tetragonal O2Zr / DFT (LDA) / volume 10.7 Å3/atom; vs observed: volume = 11.16 Å³/atom (diffraction)
S3SeTaW [P3m1, No. 156], neutral tungsten monovacancy, pure-element reservoirs, 24-atom supercell / DFT (r2SCAN) (remark: doubtful: it includes the strain energy of another functional's geometry) / defect formation enthalpy ΔH_f 5.26 eV